crystal	symmetry	case	theory	remark	result	measured
cubic SmH2	-	-	r²SCAN	-	formation enthalpy -0.73 eV atom⁻¹	formation enthalpy = -223.8 kJ/mol
Mg3CdF8	Cmmm	neutral F vacancy (next to 3 Mg), 24-atom cell, from the pure elements	r²SCAN	doubtful: it includes the strain energy of another functional's geometry	energy of formation 7.11 eV	-
Au3Ag2	P4/m	neutral Au vacancy (next to 8 Ag and 4 Au), 30-atom cell	r²SCAN	-	mean radial displacement of the defect's first coordination shell (positive outward) -0.034 Å; largest displacement of a host atom 0.061 Å	-
MnPt2Zn8	Immm	(010) surface, 10.5 Å film	HSE	not the ground state	net spin moment 0.39 μB/atom	-
Fe-Pt-Pd-Ni compound Fe5Pt3PdNi	P4mm, No. 99	-	GGA-PBEsol	-	incompressibility 222 GPa	-
Ti5Ga11	P4mm	Mo substituting for Ti (site 1 of 5), 20% Mo	MS-PBEl	-	mean density of states in a window of roughly ±0.4 eV centred on EF 0.427 states/eV per atom; spin polarization near the Fermi level 7.72 %; cell spin magnetic moment 0.834 μB; highest spin moment of any atom 0.793 μB	-
Ti-Ta compound Ti5Ta	P-62m, No. 189	Hf(Ta) defect, 1 in 6	r²SCAN+SOC	-	mean density of states in a window of roughly ±0.4 eV centred on EF 1.293 states/eV per atom	-
YRh6Si4 (yttrium rhodium silicide)	P-6m2, No. 187	-	HISS	-	mean density of states in a window of roughly ±0.4 eV centred on EF 0.255 states/eV per atom	-
Ni2Se3 (nickel selenide)	R-3c, No. 167	-	LDA	-	mean density of states in a window of roughly ±0.2 eV centred on EF 0.583 states/eV per atom	-
In7Al	Fm-3m	neutral In vacancy (next to 12 In), 32-atom cell, Al-rich	r²SCAN	doubtful	energy of formation -0.12 eV	-
La2IrRhB2N2	P-4m2, No. 115	(001) facet, 7.5 Å film	GGA-PBEsol	-	workfunction 2.06 eV	-
Sc3PdAg3O8 (scandium palladium silver oxide)	C2/m, No. 12	neutral V(Ag) defect (site 2 of 2), 30-atom cell	r²SCAN	-	mean radial displacement of the defect's first coordination shell (positive outward) 0.062 Å; largest displacement of a host atom 0.281 Å	-